When a tetragonal ZrVSi(111) slab (P4/nmm) is calculated with r²SCAN, the E_surf is 2.3 J m⁻².

When Ti7P4 (C2/m) is calculated with r²SCAN, the rigidity modulus is 88 GPa and the Young's modulus is 223 GPa.

When Ti7WCo16Ge8 (Fm-3m) is calculated with r²SCAN, the cell volume per atom is 12 A^3/atom.

We ran HSE06 on orthorhombic Na₄AgCl₅ (Immm) and found that its calculated band gap Eg is 4.3 eV.

We ran r²SCAN on rhombohedral HfNbC₂ (R3m) and found that its formation enthalpy is -0.6 eV per atom.

When HgZn4TeSe4 (Imm2) is calculated with r²SCAN, the mass per unit volume is 6.02 g cm⁻³, the signed distance to the hull of all other phases (positive above) is 53 meV per atom and the E_coh is 2.54 eV per atom.

When cubic PdIn₂ (Fm3̄m) is calculated with r²SCAN, the incompressibility is 90 GPa.

When monoclinic PbTi₃O₇ (P2₁/m) is calculated with HSE06, the calculated band gap Eg is 3.3 eV.

When a C54 titanium digermanide(101) slab is calculated with LDA, the workfunction is 4.5 eV.

We ran r²SCAN on an orthorhombic FeNi₄(151) slab (Cmmm) (remark: on (151), O next to Fe, H to Fe and Ni) and found that its H₂O dissociation barrier starting from the gas-phase molecule at the r2SCAN level is 0.32 eV, its r2SCAN E_act for H₂O_ads dissociation is 0.85 eV and its H₂O dissociation TS energy (r2SCAN) is 0.319 eV.

When orthorhombic Ti₄GaN₂ (Cmcm) is calculated with HSE06, the calculated band gap Eg is 0.0 eV.

When the (331) surface plane of cubic CdPo (cadmium polonide) (F4̄3m) is calculated with r²SCAN, the E_surf is 0.3 J m⁻².

When the point defect Feᵢ in tetragonal AgIn₃Sb₂Te₂ (P4̄m2) is calculated with the study of a defect (r2SCAN+rVV10, against HSE06's band edges), the formation energy of the defect with the Fermi level at mid-gap, under growth conditions that favour it is 1.68 eV and the energy to form the interstitial from its elemental reservoir at a mid-gap Fermi level is 1.68 eV.

When monoclinic La₂C₂Cl (C2/c) is calculated with r2SCAN+rVV10, the incompressibility is 62 GPa.

We ran HSE06 on zinc-blende HgSe (F-43m) and found that its calculated band gap Eg is 0.0 eV. In the lab, it shows a band gap of 0.0 eV (zero-gap material).

When La3BiO2 (I4/mmm) is calculated with r²SCAN, the net spin moment is 0.0 Bohr magnetons per atom.

When tetragonal Ag₂InGaSe₄ (I4̄) is calculated with r2SCAN+rVV10, the mass per unit volume is 5.71 g cm⁻³, the signed distance to the hull of all other phases (positive above) is 1 meV per atom and the E_coh is 3.36 eV per atom.

We ran r²SCAN on a rhombohedral LiAu₃Ga₃(101̄0) slab (R3̄) and found that its E_surf is 0.8 J m⁻².

When orthorhombic BaY₂NiO₅ (Immm) is calculated with HSE06, the calculated band gap Eg is 3.6 eV. In experiments on it, the band gap is 2.3 eV (photoemission and inverse photoemission).

When orthorhombic NiSnP (Pbca) is calculated with r²SCAN, the net spin moment is 0.0 Bohr magnetons per atom.

When Al2SeO6 (P42/mnm) is calculated with r2SCAN+rVV10, the rigidity modulus is 158 GPa and the Young's modulus is 387 GPa.

We ran r²SCAN on a L12 Ag₃Au(100) slab and found that its E_surf is 1.0 J m⁻².

We ran r²SCAN on Heusler ScPt₂Al and found that its mass per unit volume is 11.98 g cm⁻³, its signed distance to the hull of all other phases (positive above) is 80 meV per atom, its E_coh is 5.93 eV per atom and its Fermi-level density of states is 0.42 per eV per atom.

We ran r²SCAN on rhombohedral BiGaO₃ (R3c) and found that its Eb (hydrogenic donor) is 6.9 meV, its effective Bohr radius of a hydrogenic donor is 26.8 Å and its total (electronic + ionic) dielectric constant ε0 for screening of a point charge is 39.1.